| Compound | Space group | System | Theory | Result | observed |
|---|---|---|---|---|---|
| Sc₂LiGa₃ | P3m1 | - | PET-MAD-S 1.6 (machine-learned potential) | volume 17.8 Å³ per atom | - |
| KBiSSe | R3m | - | PET-MAD-S 1.6 (machine-learned potential) | volume 29.0 Å³ per atom | - |
| Mg₄HgS₅ | R3m | - | DFT-r2SCAN | volume 23.3 Å³ per atom | - |
| NiCN₂ | R-3m | under biaxial strain of -4.5% in the (0001) plane | DFT-HSE06 | ω_max(Γ) of the simulation cell 2288 1/cm; maximum spin magnetic moment on a single atom 1.626 μ_B; elastic strain energy 28.01 meV/atom; half-trace of the in-plane stress tensor (compression negative) -10.60 GPa | - |
| Sr₂PI | P-3m1 | - | DFT-PBEsol | static relative permittivity 12.2 | - |
| PbLaZnNbO₆ | R3 | - | DFT-PBEsol | bulk modulus 120 GPa | - |
| PtSi | P4/nmm | - | DFT-r2SCAN | volume 14.5 Å³ per atom | PtSi (Pnma): volume = 14.79 Å³/atom (diffraction) |
| Ba₂CdB₂O₆ | C2/m | - | DFT-r2SCAN | static relative permittivity 11.9 | - |
| NbIrLi | P-62m | - | PBEsol+DMFT | largest long-lived d-shell local moment in the paramagnetic state 0.140 μ_B; instantaneous d-shell moment (maximum over sites) 1.757 μ_B; mass enhancement m*/m 1.094 | - |
| Ag₂Se | Cmcm | - | DFT-PBEsol | Voigt–Reuss–Hill shear modulus 9.66 GPa; Hill-averaged Young's modulus 26.08 GPa; VRH Poisson's ratio 0.350; polycrystalline P-wave velocity 2.359 km/s; S-wave velocity of the polycrystalline material 1.132 km/s | - |
| VMnGa | I4mm | - | DFT-HSE06 | average DOS within approximately ±0.2 eV of the Fermi level 0.563 states/eV per atom; average vF 4.143 10⁵ m/s | - |
| Sr₂ZnO₃ | Pnma | - | rigid-ion Morse (force field) | minimum optical phonon frequency ω_min at the Γ point (imaginary modes negative) 46.69 1/cm | - |